Computed values

| compound | space group | case | method | remark | result | observed |
|---|---|---|---|---|---|---|
| hexagonal C1 Cr2 Ge1 (10-10) surface | No. 194 | no spin | PBEsol | - | surface formation energy 1.9 J/m2 | - |
| hexagonal Au1 Ho1 Pt1 (11-21) surface | No. 189 | - | r2SCAN | - | surface formation energy 1.1 J/m2 | - |
| triclinic Bi3 Ni1 O6 | No. 2 | - | r²SCAN+U+rVV10 | - | V/N 15 Å^3/atom | - |
| monoclinic F3 Fe1 | No. 12 | - | r²SCAN+U | - | V/N 11 Å^3/atom | F3 Fe1 (R-3c): volume = 12.98 Å³/atom (diffraction) |
| Mn2Ni2SiAs | Pmc21 | - | r2SCAN | - | E_form -0.5 eV atom⁻¹ | - |
| Mn3IrSi | P213 | - | r2SCAN | - | V/N 14 Å^3/atom | - |
| orthorhombic Mo1 Ni3 Si3 Tc2 | No. 62 | - | r2SCAN | the magnetic order is undecided | net magnetic moment μ 0.1 μ_B/atom | - |
| cubic K3 Sb2 Tm1 | No. 206 | - | r2SCAN | - | E_form -0.8 eV atom⁻¹ | - |